Simulation summary

| Formula | Space group | Case | measured | Functional | Remark | Result |
|---|---|---|---|---|---|---|
| LiTiRhPb | F-43m | - | - | PBEsol | - | energy of formation -0.43 eV/atom |
| tetragonal Na2AlBSe4 | I-4 | - | - | r²SCAN-L | - | energy of formation -0.87 eV/atom |
| CdZn5S6 | R3 | - | - | Stillinger-Weber (force field) | - | volume 20.6 Å³/atom |
| tetragonal ZrIr6Al | P4/mmm | +2% uniaxial strain along [001], other dimensions held | - | PET-MAD-S 1.6 (machine-learned potential) | - | energy relative to the unstrained cell 6.422 meV/atom; uniaxial stress, positive in tension 6.864 GPa |
| monoclinic C2H9N11O8 | C2/c | at 0.5 GPa | - | LDA | - | calculated smallest direct gap 2.872 eV |
| hexagonal Ir2PbGa2 | P6_3/mmc | - | - | PBEsol | - | volume 18.4 Å³/atom |
| monoclinic Ti2Ta3Si4 | P2_1/c | on the lattice of Hf2Ta3Si4 | - | optB88-vdW | - | density of states within about 0.4 eV of the Fermi level 0.473 states/eV per atom |
| Fe6PdPt3Ni4 | P1 | - | - | HSE06 | - | density of states within about 0.4 eV of the Fermi level 0.358 states/eV per atom; spin polarisation near the Fermi level -41.44 %; largest spin moment on one atom 3.390 μB |
| trigonal ordered Si0.25Ge0.75 | P3m1 | +1.5% biaxial strain in the (0001) plane | - | r2SCAN | - | energy relative to the unstrained cell 5.428 meV/atom; mean in-plane stress, positive in tension 2.923 GPa |
| rhombohedral Pb2SiC | R3m | - | - | GAM | - | calculated band gap 0.00 eV |
| tetragonal Rb2ZrBr5Cl | I4mm | - | - | PBEsol | - | volume 32.5 Å³/atom |
| NaBaHgBi | F-43m | - | - | WC | doubtful | hole mass (harmonic mean over directions) 0.209 m_e |
| Zr4Rh4Sb3As | P-43m | - | - | LDA | - | calculated band gap 1.24 eV |
| cubic SrTiO3 | Pm-3m | +1.5% shear strain between [001] and [110] | SrTiO3 (Pm-3m): electron mass 1.8 mₑ (roughly, a density-of-states mass, at light doping, below 9 K, from the electronic specific heat, on Nb-doped single crystals) | OFR2 | - | mean electron mass 0.59 m_e |
| β-O | R-3m | +2% biaxial strain in the (0001) plane | - | TM | doubtful | hole mass (harmonic mean over directions) 4.875 m_e |
| monoclinic NbSnS2Se2 | C2/m | - | - | r²SCAN+D3(BJ) | - | lattice constant a 13.51 Å; lattice constant b 3.591 Å; lattice constant c 6.597 Å; density 5.100 g/cm³; mean distance to the nearest neighbour 2.557 Å; β of the conventional cell 118.1 ° |